Calculated properties

Within DFT-r2SCAN, filled skutterudite LaRu4P12 (-2.4% biaxial strain in the (111) plane) is found to have a V/N of 15.0 A^3/atom.

Na2PdI6 (Fm-3m) was studied in WC, where its V/N equals 35.4 A^3/atom.

Within DFT (LDA), IrO2 (P42/mnm) (+1% uniaxial strain along [001]) is found to have a V/N of 10.3 A^3/atom. Experiment gives unstrained IrO2 (P42/mnm) a volume of 10.68 Å³/atom (diffraction).

Within AM05, NbAl5 (P6322) (+1.6% uniaxial strain along [0001]) is found to have a V/N of 16.1 A^3/atom.

Mg2GaVP4 (I-4) (+1% biaxial strain in the (100) plane) was studied in r2SCAN+D3(BJ)-ATM, where its V/N equals 21.9 A^3/atom.

Within DFT-PBEsol, BaSrNF (R3m) is found to have a V/N of 20.6 A^3/atom.

Within PET-MAD-S 1.6 (machine-learned potential), CdZn3B (P6/mmm) (at 6 GPa) is found to have a V/N of 13.6 A^3/atom.

Sr2TiSnO6 (Pmm2) was studied in MACE-MPA-0 (machine-learned potential), where its V/N equals 13.1 A^3/atom.

Within EAM (force field), AgNiCu2 (R-3m) is found to have a V/N of 13.4 A^3/atom.

Within PET-OMat-S (machine-learned potential), CsKH2 (R-3m) is found to have a V/N of 27.9 A^3/atom.

Within DFT-PBE, Mg4SnSe4Te (R3m) is found to have a V/N of 23.4 A^3/atom.

Ni6Ag2BiSb (Pmm2) was studied in DFT-PBEsol, where its V/N equals 15.1 A^3/atom.

Cs2SnI6 double perovskite was studied in PET-OMat-S (machine-learned potential), where its V/N equals 48.8 A^3/atom. Experiment gives it a volume of 43.67 Å³/atom (293 K, diffraction).

SnGeSi2O8 (Pm) (+1.5% biaxial strain in the (001) plane) was studied in r2SCAN+D3(BJ)-ATM, where its V/N equals 9.3 A^3/atom.

Within DFT-r2SCAN, HfZrO4 (P4/mmm) is found to have a V/N of 10.8 A^3/atom.

Within DFT (LDA), TiSi2O6 (C2) is found to have a V/N of 12.7 A^3/atom.

GaBP2 (P3m1) (-1.6% biaxial strain in the (0001) plane) was studied in DFT-PBEsol, where its V/N equals 15.1 A^3/atom.

TaNbN2 (P-6m2) (+1.5% uniaxial strain along [11-20]) was studied in DFT-PBEsol, where its V/N equals 10.7 A^3/atom.

Within DFT (LDA), Ti6InPb (P-6m2) (-3% biaxial strain in the (11-20) plane) is found to have a V/N of 17.0 A^3/atom.

MnFeCo3Ni3 (P4mm) (+0.75% biaxial strain in the (001) plane) was studied in SevenNet-l3i5 (machine-learned potential), where its V/N equals 11.0 A^3/atom.

Within MACE-MPA-0 (machine-learned potential), Cd5SSe4 (R3m) (+2% biaxial strain in the (001) plane) is found to have a V/N of 30.1 A^3/atom.

InAlPSb (P3m1) was studied in PBE+D3, where its V/N equals 27.6 A^3/atom.

AgAl (Cmmm) was studied in DFT (LDA), where its V/N equals 16.0 A^3/atom. In experiments on AgAl (R-3m), the volume is 17.18 Å³/atom (diffraction).

Within GFN1-xTB (tight binding), wurtzite BAs (P63mc) is found to have a V/N of 13.1 A^3/atom. As measured, BAs (F-43m) has a volume of 13.63 Å³/atom (diffraction).

PbMnO2 (R-3m) was studied in DFT-PBE, where its V/N equals 14.1 A^3/atom.

Ag4FCl3 (P4/mmm) was studied in DFT-PBEsol, where its V/N equals 18.8 A^3/atom.

Within DFT-PBEsol, rock-salt VC (Fm-3m) (-1.6% biaxial strain in the (001) plane) is found to have a V/N of 8.6 A^3/atom. As measured, unstrained VC (Fm-3m) has a volume of 9.14 Å³/atom (diffraction).

Within DFT-PBE, Ge6CoNiAs6 (P21) is found to have a V/N of 19.4 A^3/atom.

NaCrSe2 (R-3m) (-1.5% uniaxial strain along [1-100]) was studied in MACE-MPA-0 (machine-learned potential), where its V/N equals 21.1 A^3/atom. In the lab, unstrained NaCrSe2 (R-3m) shows a volume of 20.50 Å³/atom (300 K, diffraction).

Au2Cu2In3Sn (Pmm2) was studied in DFT-r2SCAN, where its V/N equals 19.5 A^3/atom.

Within CHGNet 0.3.0 (machine-learned potential), TiNb3O8 (Immm) (-2% biaxial strain in the (001) plane) is found to have a V/N of 11.6 A^3/atom.

rutile GeO2 (P42/mnm) (+0.8% uniaxial strain along [100]) was studied in rigid-ion Morse (force field), where its V/N equals 9.4 A^3/atom. Experiment gives unstrained GeO2 (P42/mnm) a volume of 9.22 Å³/atom (diffraction).